With PBEsol, we obtain for a neutral Y vacancy in YCuAs2 (P4/nmm) (32-atom cell) a DOS near EF (about ±0.4 eV) of 0.353 states/eV per atom.
Calculations on a neutral vacant selenium site (site 2 of 3) in TaMoSSe₃ (P3m1) (24-atom supercell) with optB88-vdW (remark: doubtful) yield a DOS near EF (about ±0.4 eV) of 0.228 states/eV per atom.
With RPBE, we obtain for a rutile VO₂(100) slab (slab thickness = 9.1 Å) a magnetization M of 0.33 μ_B/atom.
With MACE-MPA-0 (machine-learned potential), we obtain for a CaAg(001) slab (Cmcm) (slab thickness = 18.3 Å) a γ_surf of 0.59 J/m².
With PBEsol, we obtain for the (11-20) surface of Y2ScGaN4 (R3m) (6.6 Å film) an E_vac − E_VBM of 3.40 eV.
With r2SCAN+D3(BJ), we obtain for a BiSb₃SeTe₅(010) slab (Cm) (slab thickness = 6.4 Å) an EA of 4.67 eV.
Calculations on a VSn₂(010) slab (Fddd) (slab thickness = 7.1 Å) with r²SCAN yield a DOS near EF (about ±0.2 eV) of 0.684 states/eV per atom.
With PET-MAD-S 1.6 (machine-learned potential), we obtain for LaAl4 (I4/mmm) an atomic volume of 21.0 Å³ per atom.
Calculations on the (010) surface of GaAlSb2 (Cm) (5.6 Å film) with PBE yield a DOS near EF (about ±0.2 eV) of 0.354 states/eV per atom.
With SevenNet-0 (machine-learned potential), we obtain for Pb₃Hf₂TiO₉ (Cm) an atomic volume of 14.0 Å³ per atom.
Calculations on an Al₂AsSb(112̄0) slab (R3m) (slab thickness = 12.6 Å) with PBE (remark: doubtful: it includes the strain energy of another functional's geometry) yield a γ_surf of 0.55 J/m².
With HSE06@PBE, we obtain for P substituting for As in CdZnAs4 (F222) (1 in 16) a calculated width of the largest electronic gap close to EF of 1.042 eV and a calculated gap between the highest occupied and lowest unoccupied levels of 1.042 eV.
Calculations on a neutral nitrogen interstitial in CoNi₃Si₈ (Cmmm) (pure-element reservoirs, 24-atom supercell) with MACE-MPA-0 (machine-learned potential) yield a formation enthalpy of 0.99 eV.
Calculations on a slab cut parallel to the (100) plane of NaFeAs (slab thickness of about 14 Å, surface indexed in the ordered cell) with PBEsol (remark: doubtful: the cells may be in different spin or electronic states, so their differences needn't come from the stated change) yield a vacuum work function of 3.36 eV.
Calculations on a TlAlPAs(112̄0) slab (P3m1) (slab thickness = 12.3 Å) with PBE (remark: doubtful: it includes the strain energy of another functional's geometry) yield a γ_surf of 0.28 J/m².
Calculations on a LaYO₃(112̄0) slab (P3m1) (slab thickness = 9.5 Å) with r²SCAN yield an E_vac − E_VBM of 4.27 eV.
With PBEsol+D3, we obtain for Zn substituting for In (site 6 of 6) in In6P5Sb (Pm) (1 in 12) a calculated gap between the highest occupied and lowest unoccupied levels of 0.000 eV.
With PBEsol, we obtain for a WMoSi₄(100) slab (C2/m) (slab thickness = 15.7 Å) a vacuum work function of 4.54 eV.
With PBE0@PBE, we obtain for Ga4AlPAs4 (Cm) a calculated width of the largest electronic gap close to EF of 2.459 eV and a calculated gap between the highest occupied and lowest unoccupied levels of 2.459 eV.
With PBEsol, we obtain for SnGe (F-43m) a VRH Poisson's ratio of 0.257, a polycrystalline P-wave velocity of 4.113 km/s, an aggregate shear-wave velocity VS of 2.352 km/s and a θD^el of 254.7 K.
With HSE06@PBE, we obtain for LaTaO₄ (C2/m) a calculated direct gap Eg,dir of 6.117 eV.
With LDA, we obtain for Mg₂SiSe₆S (R3) (remark: doubtful: it includes the strain energy of another functional's geometry) a formation enthalpy of -0.53 eV per atom.
Calculations on zinc blende SiGe with GFN1-xTB (tight binding) yield a Hill-averaged shear modulus GH of 39.00 GPa, a Hill-averaged Young's modulus of 99.96 GPa, an elastic constant C11 of 114.2 GPa, an elastic constant C12 of 57.36 GPa, an elastic constant C44 of 48.20 GPa and a VRH Poisson's ratio of 0.282.
With PET-OMat-S (machine-learned potential), we obtain for a two-dimensional (2D) nanosheet of In₆Ga₂Se₃S₅ a mixing energy relative to isostructural In₃GaSe₄ and In₃GaS₄ sheets of -1.920 meV/atom.
Calculations on a PdNiSi₂(010) slab (P2₁/m) (slab thickness = 6.8 Å) with PBEsol (remark: doubtful) yield a DOS near EF (about ±0.2 eV) of 0.437 states/eV per atom.
Calculations on a SiS₂(001) slab (Pa3̄) (slab thickness = 8.5 Å) with revPBE (remark: doubtful: the cells may differ in a second way, such as a distortion that only some of them made, so their differences needn't come from the stated change) yield an E_vac − E_VBM of 4.94 eV.
Calculations on a neutral vacant germanium site in B20 CoGe (32-atom supercell, Co-rich conditions) with PBE yield a formation enthalpy of 1.19 eV.
Calculations on tungsten-site antimony (next to 6 Se) in a sheet of W₄Se₇S (doped with 8.33% antimony) with PBEsol (remark: doubtful) yield a net spin magnetization integrated over the cell of 0.997 Bohr magnetons and a maximum spin magnetic moment on a single atom of 0.083 Bohr magnetons.
With PBE, we obtain for the (010) surface of HfZrN (Cmmm) (7.7 Å film) a DOS near EF (about ±0.2 eV) of 0.742 states/eV per atom.
In experiments on K6ZnS4 (P63mc), a = 9.779, c = 7.623 Å (powder X-ray diffraction). Calculations on K6ZnS4 (P63mc) with PBEsol yield a lattice parameter along the a axis of 9.679 angstrom and a lattice parameter c of 7.545 angstrom.
Calculations on a two-dimensional (2D) nanosheet of GeP (C2/m) (3-layer slab) with PBEsol yield an EA of 4.30 eV.
With revPBE, we obtain for lithium-site lead in ScLiSn (F4̄3m) (sublattice concentration 1/8) a DOS near EF (about ±0.4 eV) of 0.363 states/eV per atom.